{"compound": "tetragonal MgO", "space_group": "P42/mnm", "method": "GW (G₀W₀@PBEsol)", "computed band gap [eV]": 5.7, "experimental value": "MgO (Fm-3m): band gap = 7.8 eV"}
{"compound": "trigonal ScTaInC", "space_group": "P3m1", "system": "P3m1 ordering, 17% unlike pairs", "method": "SevenNet-l3i5 (machine-learned potential)", "energy of formation [eV per atom]": -0.5}
{"compound": "InSbSeTe2", "system": "two-dimensional structure, -0.5% in-plane biaxial strain", "method": "PET-OMat-S (machine-learned potential)", "energy relative to the unstrained cell [meV/atom]": 0.379, "mean in-plane stress, positive in tension [N/m]": -0.397}
{"compound": "rock-salt InP", "system": "in the unit cell of InAs", "method": "GGA-PBEsol", "density of states within about 0.2 eV of the Fermi level [states/eV per atom]": 0.611, "mean Fermi velocity [10⁵ m/s]": 6.922}
{"compound": "rhombohedral SnGeSb4Te8", "space_group": "R-3m", "system": "external pressure of 3 GPa", "method": "rev-vdW-DF2", "lattice constant a [Å]": 4.247, "lattice constant c [Å]": 80.23, "density [g/cm³]": 6.753, "mean distance to the nearest neighbour [Å]": 3.005, "shortest distance from Ge to its first shell of neighbours [Å]": 2.952, "longest distance from Ge to its first shell of neighbours [Å]": 2.952}
{"compound": "wurtzite CdS", "method": "WC", "volume [Å³ per atom]": 25, "experimental value": "volume = 25.12 Å³/atom (diffraction)"}
{"compound": "D022 VPd3", "system": "in the unit cell of TaPd3", "method": "revTPSS", "density of states within about 0.2 eV of the Fermi level [states/eV per atom]": 0.827, "mean Fermi velocity [10⁵ m/s]": 3.079, "spin polarisation near the Fermi level [%]": 38.20, "largest spin moment on one atom [μB]": 0.805}
{"compound": "rhombohedral MnSbO3", "space_group": "R3m", "system": "(0001) in-plane biaxial strain of -3%", "method": "MACE-MPA-0 (machine-learned potential)", "volume [Å³ per atom]": 13}